Calculated properties

Measurements on Ti9O17 (P-1) find a volume of 10.53 Å³/atom (diffraction). At the GFN1-xTB (tight binding) level, Magnéli phase Ti$_9$O$_{17}$ shows a volume of 9.4 Å³ per atom.
According to DFT-r2SCAN, In2Al5As6Sb (R3m) (+0.75% uniaxial strain along [1-100]) has a volume of 25.3 Å³ per atom.
According to DFT-r2SCAN, P$_2$S$_2$Te (I4/mmm, #139) has a volume of 20.0 Å³ per atom.
At the DFT-r2SCAN level, MgIrSn2 (Cmcm) (-3% uniaxial strain along [001]) shows a volume of 20.2 Å³ per atom.
According to DFT-PBEsol, Pb4Cd2TeSSe4 (C2) (+1.6% biaxial strain in the (100) plane) has a volume of 27.2 Å³ per atom.
According to EAM (force field), NiPdFe (I4mm, #107) has a volume of 12.6 Å³ per atom.
At the DFT-r2SCAN level, Al$_4$NiPt$_2$Rh (Cmmm, #65) shows a volume of 13.4 Å³ per atom.
At the SevenNet-0 (machine-learned potential) level, Ag9Cu3Sn4 (Pm) (-3% biaxial strain in the (010) plane) shows a volume of 18.0 Å³ per atom.